Computed values

r2SCAN predicts that neutral antisite S on the W sublattice (S_{W}) (site 1 of 2) in SnW2MoS8 (space group P3m1, No. 156) (relative to the pure elements, supercell of 36 atoms) (remark: doubtful: it includes the strain energy of another functional's geometry) has a formation energy of 5.59 eV. HSE06@PBE gives the CuPt-ordered Ga0.5Al0.5As (11-20) surface (film 12.2 angstroms in thickness) an electron affinity of 3.88 eV. PBE+D3 gives the ordered Ge0.5Si0.5O2 (110) surface (space group C222_1, No. 20) (film 10.1 angstroms in thickness) an electron affinity of 4.48 eV. r2SCAN gives sphalerite-type cadmium(II) telluride a volume of 35.2 Å³ per atom. As measured, CdTe (F-43m) has a volume of 34.01 Å³/atom (diffraction). PBE predicts that PtCu4 (space group Immm) has a density of states within about 0.2 eV of the Fermi level of 0.350 states/eV per atom. SevenNet-l3i5 (machine-learned potential) predicts that the (100) surface of AgP2 (space group P21/c) (11.3 Å film) has a surface energy of 0.23 J/m². r2SCAN predicts that TaSiC2 (space group P3m1) has a density of states within about 0.2 eV of the Fermi level of 0.250 states/eV per atom. optB88-vdW predicts that neutral antisite Sn on the Se sublattice (Sn_{Se}) (next to 3 Sn) in SnPtSe4 (space group P-3m1, No. 164) (supercell size: 24 atoms) has a density of states within about 0.4 eV of the Fermi level of 0.292 states/eV per atom. PBEsol gives the (010) surface of WMo (space group Cmmm) (6.7 Å film) a surface energy of 3.41 J/m². PBE gives AlGaSbBi (space group I2_12_12_1, No. 24) a mean distance from Al to its 4 nearest neighbours of 2.741 Å. PBEsol predicts that Ga5AlP2NAs3 (space group Pm, No. 6) has a volume of 19.7 Å³ per atom. HSE06@PBE gives neutral antisite Ge on the Si sublattice (Ge_{Si}) (site 3 of 7) in ordered Ge0.125Si0.875 (space group P1, No. 1) (supercell size: 32 atoms) a theoretical widest gap near the Fermi level of 1.148 eV and a theoretical gap between filled and empty levels of 1.148 eV. EAM (force field) predicts that the CoPd (11-20) surface (space group R-3m, No. 166) (film 6.7 angstroms in thickness) has a surface energy of 1.90 J/m². revTPSS predicts that a neutral In vacancy in In2AlAs3 (space group I-4m2) (30-atom cell) has a theoretical widest gap near the Fermi level of 0.544 eV and a theoretical gap between filled and empty levels of 0.000 eV. PBE+D3(BJ) gives an ultrathin sheet of SnPtS2Se2 (space group Pm, No. 6) (2-layer) (remark: doubtful) an electron affinity of 4.43 eV. PBE gives the TiTaS2 (100) surface (space group Imm2, No. 44) (film 8.2 angstroms in thickness) a mean distance to the nearest neighbour of 2.454 Å, a distance between the film's outermost nuclei of 6.987 Å and a shortest distance between two atoms of 2.410 Å. rev-vdW-DF2 predicts that a neutral Se monovacancy (V_{Se}) (site 2 of 4) in a sheet of GeSb2Se4 (supercell size: 28 atoms) (remark: doubtful) has an electron affinity of 4.80 eV. PBEsol gives In2AlNP2 (space group P3m1, No. 156) (remark: without LO-TO splitting) a highest zone-center phonon frequency of 511 cm⁻¹. PBE+U gives the (110) surface plane of rutile (titania) (film 9.7 angstroms in thickness) (remark: doubtful: it includes the strain energy of another functional's geometry) a surface energy of 0.95 J/m². Experimentally, TiO2 (rutile, P42/mnm) has a mean surface energy of 2.2 J/m² (surface enthalpy). LDA gives a sheet of CNH6F (space group R3m) (2 layers) (remark: doubtful) an ionization potential of 8.08 eV. LDA gives the CoWP (010) surface (space group Pnma, No. 62) (film 3.8 angstroms in thickness) a density of states within about 0.2 eV of the Fermi level of 1.067 states/eV per atom. PET-MAD-S 1.6 (machine-learned potential) gives a neutral As monovacancy (V_{As}) (next to 6 Te) in As2Sb2SeTe5 (space group Cm, No. 8) (relative to the pure elements, supercell of 30 atoms) a formation energy of 0.79 eV. PET-MAD-S 1.6+D3(BJ) (machine-learned potential) predicts that an Ag substitutional on Cu (Ag_{Cu}) in sodium cuprate(III) (space group C2/m, No. 12) (substituted fraction x = 1/6) has a substitution energy of 1.54 eV. PBE gives the Nb3TiO8 (010) surface (space group Cmmm, No. 65) (film 6.9 angstroms in thickness) a work function of 4.08 eV.